Computed values

According to MACE-MPA-0 (machine-learned potential), Li2BiGaO4 (space group P-3m1) (remark: without LO-TO splitting) has a highest Γ-point phonon frequency of 833 cm⁻¹. At the PBE level, rock-salt germanium monosulfide shows a volume of 20.1 Å3/atom. Experiment gives GeS (Pnma) a volume of 20.48 Å³/atom (diffraction). According to PBE+D3(BJ), TaVSe5 (space group Pm) (+2% biaxial strain in the (001) plane, other dimensions held) has a calculated band gap of 0.29 eV. At the PBEsol level, YInGeSiO7 (space group P1) (+2% biaxial strain in the (001) plane, other dimensions held) (remark: doubtful) shows a hole conductivity effective mass (directional harmonic mean) of 2.199 m0. According to PET-MAD-S 1.6 (machine-learned potential), Al4Zr2C5 (space group R-3m) (-1.5% biaxial strain in the (0001) plane) has a volume of 11.8 Å3/atom. In experiments on unstrained Al4Zr2C5 (R3m), the volume is 11.86 Å³/atom (diffraction). According to LDA, ZrMo2Cr (space group P2/m) has a volume of 15.2 Å3/atom. According to r²SCAN, a 2D form of SbInSeTe2 (remark: doubtful) has an electron affinity χ of 4.31 eV. According to r2SCAN+D3(BJ), InAl2B3N6 (space group P-6m2) has a volume of 13.3 Å3/atom. At the AM05 level, ordered Ba0.5Sr0.5TiO3 (space group P4/mmm) (+1.6% uniaxial strain along [001], other dimensions held) shows a calculated min. direct gap of 2.000 eV. When Ba0.5Sr0.5TiO3 (alloy, Pm-3m) is measured, the smallest direct gap is 3.96 eV (film, optical transmittance). At the PET-OMat-S (machine-learned potential) level, Ir2CoNiAl4 (space group P4/mmm) shows an elastic modulus C44 of 123.1 GPa and a Poisson's ratio (Voigt–Reuss–Hill average) of 0.369. At the PBEsol level, Bi2TiAlO6 (space group Amm2) (-2% uniaxial strain along [010]) shows a longest O–neighbour distance in the first coordination sphere of 2.269 Å and a mean ε_trans of 0.546 %. At the CHGNet 0.3.0 (machine-learned potential) level, a sheet of WTe2 (+1.6% uniaxial strain in its plane, at right angles to a shortest lattice vector, other dimensions held) shows a lowest q = 0 optical phonon frequency ν_opt (minus sign if imaginary) of 81.33 cm⁻¹. At the SevenNet-0 (machine-learned potential) level, ReMoO5 (space group Cc) shows a volume of 12.1 Å3/atom. At the PBEsol level, ordered W0.5Mo0.5Ge0.25Si1.75 (space group Pm) shows a lattice parameter along the a axis of 4.544 Å, a b-axis lattice constant of 4.544 Å, a unit cell dimension c of 7.877 Å, a D_calc of 8.462 g/cm^3, a mean nearest-neighbour (NN) spacing of 2.592 Å and a β (conventional cell) of 90.04 deg. At the revPBE+D3 level, chalcopyrite magnesium silicon arsenide (space group I-42d) (remark: without LO-TO splitting) shows a highest Γ-point phonon frequency of 403 cm⁻¹. According to rev-vdW-DF2, ordered W0.5Mo0.5S1.5Se0.5 (space group R3m) has a hole conductivity effective mass (directional harmonic mean) of 0.794 m0.